Cr$_{2}$IrTe$_{6}$ (C2/m, no. 12)
functional: r2SCAN+rVV10
field gradient Vzz (Ir): 3.52 ×10²¹ V/m²
field gradient's asymmetry (Ir): 0.64

La$_{2}$Ir$_{2}$Ga$_{3}$ (C2/m, no. 12)
functional: DFT (r2SCAN)
quadrupole coupling size (Ir): 446 MHz
highest NQR line (Ir): 227 MHz

Sr$_{3}$WO$_{6}$ (R$\bar{3}$, no. 148), Sr interstitial ($\mathrm{Sr_{i}}$), defect formation energy minimized over growth conditions
functional: r2SCAN with HSE06 band edges
remark: further charges may be stable
formation energy with Fermi level in mid gap: 0.65 eV

Ir$_{2}$Se$_{3}$ (R$\bar{3}$c, no. 167)
functional: DFT (r2SCAN)
hole polaron mass: 0.43 m_e

Pnma BiF3(101) on P42/mbc PdSe(110)
functional: r2SCAN+rVV10 with HSE06 band edges
valence offset (film less substrate): -2.73 eV
conduction offset (film less substrate): 1.80 eV

Sc$_{2}$O$_{2}$Te (I4/mmm, no. 139)
functional: DFT (r2SCAN)
electron Frohlich coupling: 2.85
electron polaron binding: 104 meV

SrFe$_{4}$O$_{8}$ (P$\bar{1}$, no. 2)
functional: DFT (r2SCAN)
Curie Weiss temperature: -499 K

NaAlW$_{2}$O$_{8}$ (C2/c, no. 15)
functional: DFT (r2SCAN)
rms displacement along one axis at 0 K (Na): 0.072 Å
rms displacement along one axis at 0 K (Al): 0.045 Å
rms displacement along one axis at 0 K (W): 0.031 Å
rms displacement along one axis at 0 K (O): 0.062 Å

Ba$_{3}$Ta$_{4}$O$_{12}$ (Im$\bar{3}$m, no. 229)
functional: DFT (r2SCAN)
reflectance (450 nm): 6 %
reflectance (550 nm): 2 %
reflectance (633 nm): 3 %
reflectance (650 nm): 10 %

Ti$_{6}$IrN$_{4}$ (Cmcm, no. 63)
functional: DFT (r2SCAN)
field gradient Vzz (Ir): 21.4 ×10²¹ V/m²
field gradient's asymmetry (Ir): 0.89
quadrupole coupling size (Ir): 422 MHz
highest NQR line (Ir): 237 MHz

FeAl2Si2 (C2/m)
functional: DFT (r2SCAN)
plasma frequency: 3.69 eV
rms Fermi velocity: 5.26 ×10⁵ m/s
resistivity times mean free path: 20.0 ×10⁻¹⁶ Ω m²
lowest plasma frequency: 3.16 eV
highest plasma frequency: 3.99 eV
resistivity times mean free path along best axis: 16.7 ×10⁻¹⁶ Ω m²

W$_{3}$MoSe$_{4}$S$_{4}$ (P3m1, no. 156), holes in the valence band
functional: r2SCAN+SOC
remark: The undoped crystal's own electrons and holes change the coefficient by 10 μV/K or more up to 10¹⁹ per cm³ at 900 K, and the second set's often at heavier doping and lower temperature too. Those values hang on the gap, and on giving electrons and holes the same relaxation time. r2SCAN usually makes a gap too narrow. HSE06 gives these bands a gap of 0.95 eV
highest power factor over relaxation time (300 K): 2.5 ×10¹⁰ W/(m K² s)
highest power factor over relaxation time (600 K): 9.7 ×10¹⁰ W/(m K² s)
highest power factor over relaxation time (900 K): 21 ×10¹⁰ W/(m K² s)

tetragonal YSF, missing S atom ($\mathrm{v_{S}}$)
functional: DD-RSH-CAM
remark: further charges may be stable
transition level above valence band (+2/+1): 2.48 eV
transition level below conduction band (+2/+1): 0.29 eV

Pd$_{3}$Au$_{2}$Sn$_{8}$ (Cmmm, no. 65)
functional: DFT (r2SCAN)
field gradient Vzz (Au): 2.59 ×10²¹ V/m²
field gradient's asymmetry (Au): 0.67
quadrupole coupling size (Au): 34.3 MHz
highest NQR line (Au): 18.4 MHz

CoFeCr$_{4}$S$_{8}$ (F$\bar{4}$3m, no. 216)
functional: DFT (r2SCAN)
electrons per atom (filled shells, S 3p): 4.8
band centre from the valence band top (filled shells, S 3p): -3.82 eV

BaSb2F12 (P-1), Ge on Sb's site, in the growth that favours it most
functional: r2SCAN+rVV10 with HSE06 band edges
remark: further charges may be stable
formation energy with Fermi level at valence band top (charge 0): 0.41 eV

Ce$_{2}$SnAt$_{2}$ (R$\bar{3}$m, no. 166)
functional: r2SCAN+rVV10 shifted to the HSE06 gap
birefringence at 589 nm: 0.890
onset of direct absorption at 1 per μm: 0.58 eV

LiMn5Br12 (C2/m)
functional: hybrid DFT (HSE06)
sizes of the largest moments within atomic spheres (Mn): 4.66 μB

BaMgSi (Pnma)
functional: r2SCAN+SOC
remark: The undoped crystal's own electrons and holes change the coefficient by 10 μV/K or more up to 10¹⁸ per cm³ at 300 K, up to 10¹⁹ at 600 K and up to 10²⁰ at 900 K, and the second set's often at heavier doping and lower temperature too. Those values hang on the gap, and on giving electrons and holes the same relaxation time. r2SCAN usually makes a gap too narrow. HSE06 gives these bands a gap of 0.37 eV
undoped Seebeck coefficient (b, 300 K): 14 μV/K

K2P3 (Fmmm), electrons
functional: HSE06+SOC
Seebeck coefficient at 900 K (doping 1e+18 per cm³): -696 μV/K
Seebeck coefficient at 900 K (doping 1e+19 per cm³): -504 μV/K
Seebeck coefficient at 900 K (doping 1e+20 per cm³): -316 μV/K
Seebeck coefficient at 900 K (doping 1e+21 per cm³): -175 μV/K

MnIn$_{2}$Se$_{2}$S$_{2}$ (R3m, no. 160)
functional: r2SCAN+SOC
orbital moments (spins along [4 2 −1], Mn): 0.016 μB
orbital moments (spins along b, Mn): 0.012 μB

BiBrTe on WSe2
functional: r2SCAN+rVV10
interface dipole: 0.011 eV

Nb12IrAu3 (Pmmm)
functional: DFT (r2SCAN)
field gradient Vzz (Ir): -1.52 ×10²¹ V/m²
field gradient's asymmetry (Ir): 0.01
quadrupole coupling size (Ir): 30.0 MHz
highest NQR line (Ir): 15.0 MHz

ordered Ga$_{0.5}$Al$_{0.5}$P (P$\bar{4}$m2, no. 115)
functional: DFT (r2SCAN)
rms displacement along one axis at 0 K (Ga): 0.042 Å
rms displacement along one axis at 0 K (Al): 0.051 Å
rms displacement along one axis at 0 K (P): 0.047 Å

MoSeS (P$\bar{6}$m2, no. 187)
functional: r2SCAN+SOC
remark: The undoped crystal's own electrons and holes change the coefficient by 10 μV/K or more up to 10¹⁸ per cm³ at 600 K and up to 10¹⁹ at 900 K, and the second set's often at heavier doping and lower temperature too. Those values hang on the gap, and on giving electrons and holes the same relaxation time. r2SCAN usually makes a gap too narrow. HSE06 gives these bands a gap of 0.97 eV
undoped carriers of each sign (300 K): 1.5e+14 per cm³

Y2PtB10 (Pbam)
functional: DFT (r2SCAN)
field gradient Vzz (Pt): -6.57 ×10²¹ V/m²
field gradient's asymmetry (Pt): 0.84

Ni$_{15}$IrGe$_{4}$ (P4/mmm, no. 123)
functional: DFT (r2SCAN)
field gradient Vzz (Ir): -5.48 ×10²¹ V/m²
field gradient's asymmetry (Ir): 0.00
quadrupole coupling size (Ir): 108 MHz
highest NQR line (Ir): 54.1 MHz

AgAuSb$_{4}$ (P2$_{1}$/c, no. 14)
functional: r2SCAN+rVV10
field gradient's asymmetry (Ag): 0.48
field gradient Vzz (Au): -1.77 ×10²¹ V/m²
field gradient's asymmetry (Au): 0.56
quadrupole coupling size (Au): 23.3 MHz
highest NQR line (Au): 12.3 MHz

RbNaHgI$_{4}$ (P2$_{1}$/m, no. 11)
functional: r2SCAN+rVV10
field gradient Vzz (Hg): 6.19 ×10²¹ V/m²
field gradient's asymmetry (Hg): 0.88
quadrupole coupling size (Hg): 57.9 MHz
highest NQR line (Hg): 32.5 MHz

rock-salt LiI
functional: rev-vdW-DF2
remark: without LO-TO splitting
highest zone-center phonon: 145 cm-1
observed: LiI (Fm-3m): highest zone-centre phonon = 144 cm⁻¹ (film, far-infrared transmission)

Na$_{6}$Ge$_{2}$S$_{7}$ (C2/c, no. 15), electrons as charge carriers
functional: r2SCAN+SOC
Seebeck coefficient at 600 K (doping 1e+21 per cm³): -14 μV/K

Ti$_{2}$PdAuAl$_{2}$ (P$\bar{6}$m2, no. 187)
functional: DFT (r2SCAN)
field gradient Vzz (Au): 20.4 ×10²¹ V/m²
field gradient's asymmetry (Au): 0.00
quadrupole coupling size (Au): 270 MHz
highest NQR line (Au): 135 MHz